First-principles data

Formula & Space group & Method & Remark & Result & experimental value \\
\hline
BiThUN2 & P4/nmm & r2SCAN meta-GGA & the magnetic order is undecided & largest local moment 1.52 Bohr magnetons; saturation magnetization 0.18 T; unsigned degree of spin polarisation at EF 61 %; energy change from FM to the most stable non-FM ordering 2 meV per magnetic atom & - \\
BaSr₂Mn₆N₆ & R3̄, rhombohedral & r²SCAN+rVV10 & - & magnetic moment per atom 0.00 μ_B/atom & - \\
Sr2Os2O7 & Imm2 & r2SCAN meta-GGA & - & average volume per atom 13.1 Å3/atom & - \\
ZnAl₂SnN₄ & I4̄, tetragonal & DD-RSH-CAM with spin-orbit coupling & - & calculated smallest vertical gap relative to the band gap Eg, both from DD-RSH-CAM 0.00 eV & - \\
SmMnCoSiC & C2/m, monoclinic & r2SCAN meta-GGA & - & modulus of rigidity (G) 90 GPa; E 220 GPa & - \\
ThB2 & P6/mmm & r2SCAN meta-GGA & - & magnetic moment per atom 0.00 μ_B/atom & - \\
Ag₂Mn₃Cl₈ & R3̄m, rhombohedral & r²SCAN+U & - & formation energy per atom -1.32 eV per atom & - \\
FeZrOF₅ & Cmcm, orthorhombic & GGA-PBE & - & formation energy per atom -2.92 eV per atom & - \\
RbBiW₂O₈ & P3̄m1, trigonal & HSE06 hybrid DFT & - & formation energy per atom -1.98 eV per atom & - \\
V(BF₄)F & C2/c, monoclinic & r²SCAN+U & - & magnetic moment per atom 0.00 μ_B/atom & - \\
ZnBe2N2 & P-4m2 & HSE06 hybrid DFT & - & calculated lowest direct bandgap 4.34 eV; ρ_calc 4.42 g cm⁻³ & - \\
WMoCl₆ & P312, trigonal & r²SCAN+U+rVV10 & - & magnetic moment per atom 0.00 μ_B/atom & - \\
Na₈Li₃Au₅O₈ & Amm2, orthorhombic & r²SCANh & - & magnetic moment per atom 0.00 μ_B/atom & - \\
KAgC₂O₅ & P1, triclinic & r²SCANh & - & formation energy per atom -1.36 eV per atom & - \\
Rb₂CuScCl₆ & Fm3̄m, cubic & HSE06 hybrid DFT & - & calculated lowest direct bandgap 3.75 eV & - \\
EuIrGe & I4₁md, tetragonal & r2SCAN meta-GGA & - & formation energy per atom -0.72 eV per atom & - \\
GdO2H & R-3m & GGA-PBE & - & ρ_calc 6.10 g cm⁻³; energy relative to competing phases 98 meV per atom; E_coh 5.53 eV per atom & - \\
LaSi (lanthanum monosilicide) & Cmcm, orthorhombic & r2SCAN meta-GGA & - & calculated bandgap energy 0.00 eV & LaSi (Pnma): band gap = 0 eV (a metal, no gap) \\
NiVF₈ & P2/c, monoclinic & r²SCAN+U & - & formation energy per atom -2.38 eV per atom & - \\
Ti₂CrC₂N & P3̄m1, trigonal & r2SCAN meta-GGA & - & largest local moment 1.82 Bohr magnetons; saturation magnetization 0.00 T; energy change from FM to the most stable non-FM ordering -154 meV per magnetic atom & - \\
Ca₂BeF₆ & C2, monoclinic & HSE06 hybrid DFT & - & average volume per atom 12.5 Å3/atom & - \\
CrH(NH2)2 & Cmcm & r²SCAN+rVV10 & - & average volume per atom 9.2 Å3/atom & - \\
VO(AsO4) & P1 & r²SCAN+U & - & energy relative to competing phases 6 meV per atom & - \\
Ca2Mg3CdAs4 & P3m1 & r²SCAN+rVV10 & - & calculated bandgap energy 1.55 eV & - \\